Computed values

[SevenNet-l3i5 (machine-learned potential)] CaZn3O4 (#38): frequency of the lowest Γ-point optical mode (negative values denote imaginary frequencies) = 44.91 cm-1
[RPBE] Ag2S (#63), -1.5% (001) biaxial strain (remark: without LO-TO splitting): highest phonon wavenumber at q = 0 (without LO–TO splitting) = 282 cm-1
[DFT-PBE] Tm3Co2Ni2C7 (#63): formation energy = 0.18 eV/atom
[DFT-PBEsol] Sr (#12) (remark: doubtful: differences from other cells or methods may come from unequal k-meshes, smearings or other settings): incompressibility = 13 GPa; vs experiment: Sr (fcc, Fm-3m): bulk modulus = 12 GPa
[MACE-MPA-0 (machine-learned potential)] LaBiAl2O6 (#121), +3.6% (001) biaxial strain: volume = 11.7 Å^3/atom
[DFT-PBEsol] ordered GaP0.25As0.75 (#160): volume = 22.0 Å^3/atom
[DFT-HSE06] In2GaAlN4 (#156): theoretical lowest direct bandgap = 1.445 eV
[PBE+D3(BJ)] ScVSe2Te2 (#187), +2% (0001) biaxial strain: volume = 23.8 Å^3/atom
[PET-MAD-S 1.6+D3(BJ) (machine-learned potential)] WMo3S2Se6 (#8), -3% (100) biaxial strain: volume = 19.1 Å^3/atom
[DFT-r2SCAN] Fe3Pt2Pd3Ni4 (#10): D(E) averaged from about 0.4 eV below to about 0.4 eV above E_F = 0.620 states/eV per atom, spin polarization around the Fermi energy = -54.09 %, largest atomic spin magnetic moment = 3.386 μ_B
[DFT-PBE] calcite-type VBO3, +1.2% (0001) biaxial strain: magnetization M = 0.40 μB/atom; vs experiment: unstrained VBO3 (R-3c): net moment = 0.362 μB/atom (from static magnetisation)
[DFT-PBE] ordered Ga0.125Al0.875 (#65), under uniaxial strain of -3% in the [010] direction: D(E) averaged from about 0.2 eV below to about 0.2 eV above E_F = 0.410 states/eV per atom
[DFT-PBEsol] Ca4NSbBr2 (#119): density ρ = 3.651 g/cm³, mean distance to the closest neighbouring atom = 2.691 angstrom, unit-cell edge length a = 5.801 angstrom, unit-cell parameter c = 12.32 angstrom, average Ca-site bond length (first coordination sphere) = 2.813 angstrom
[HSE06@PBE] InF3 (Pnma): theoretical band gap E_g = 5.41 eV; vs experiment: InF3 (R-3c): band gap = 8.2 eV
[PET-OMat-S (machine-learned potential)] MgS3 (#113) (remark: doubtful: it relaxed to a cell whose proportions differ from the given one's by over 8%): incompressibility = 17 GPa
[DFT-PBE] BaSrTi2O6 (#38), under uniaxial strain of +1.5% in the [001] direction, other dimensions fixed: energy relative to the unstrained structure = 0.406 meV atom⁻¹, uniaxial stress σ (positive in tension) = 0.978 GPa